Computed values

| formula | space group | case | theory | remark | result | experiment |
|---|---|---|---|---|---|---|
| Ag2AuTlTiTe4 | P-42m, No. 111 | - | PBEsol | doubtful | mean electronic relative permittivity 9.936; long-wavelength refractive index (mean over directions) 3.152 | - |
| AlNiP | I4/mmm | - | r2SCAN+rVV10 | - | theoretical band gap 0.00 eV | - |
| YScO2 | R-3m, No. 166 | under 12 GPa pressure | HSE06 | - | volume 15.3 Å³ per atom | - |
| BeTe | F-43m | +0.5% biaxial strain in the (111) plane | GFN1-xTB (tight binding) | - | volume 21.6 Å³ per atom | - |
| MnGaGe | P4/nmm | +0.75% shear strain between [110] and [001] | LDA | - | density of states within about 0.2 eV of the Fermi level 0.646 states/eV per atom; spin polarisation near the Fermi level -15.95 %; largest spin moment on one atom 2.165 μB; energy relative to the unstrained cell 0.184 meV/atom; shear stress 0.590 GPa | unstrained MnGaGe (Cu2Sb type, P4/nmm): ordered moment 1.66 μB (for Mn, M(I) site) |
| KSnFI2 | P21/m, No. 11 | -1.5% biaxial strain parallel to (001) | SevenNet-l3i5+D3(BJ) (machine-learned potential) | doubtful: it relaxed to a cell whose proportions differ from the given one's by over 8% | lowest optical phonon at the zone centre (negative if imaginary) 27.84 cm⁻¹ | - |
| ordered In0.5Al0.5P0.25Sb0.75 | P-4m2, No. 115 | - | PBEsol | - | hole mass (harmonic mean over directions) 0.102 m_e; shear modulus (Hill average) 26.98 GPa; Young's modulus (Hill average) 69.25 GPa; elastic constant C11 95.16 GPa; elastic constant C12 23.75 GPa | - |
| CdSc2Zn | P4/mmm | - | HSE06 | - | density of states within about 0.4 eV of the Fermi level 0.552 states/eV per atom | - |
| CaAg2SiS4 | I222 | - | HSE06 | - | formation energy -0.93 eV per atom | - |
| Sr2GeSe4 | Ama2, No. 40 | - | HSE06 | - | theoretical band gap 2.78 eV | band gap 2.0 eV (optical) |
| HfSnS2Se2 | C2/m, No. 12 | - | rVV10 | - | lowest optical phonon at the zone centre (negative if imaginary) 25.69 cm⁻¹ | - |
| SrAg2Al | R-3m, No. 166 | - | r2SCAN | doubtful | Drude plasma energy (along c) 3.046 eV; resistivity times mean free path, ρλ (along c) 34.63 10⁻¹⁶ Ω m² | - |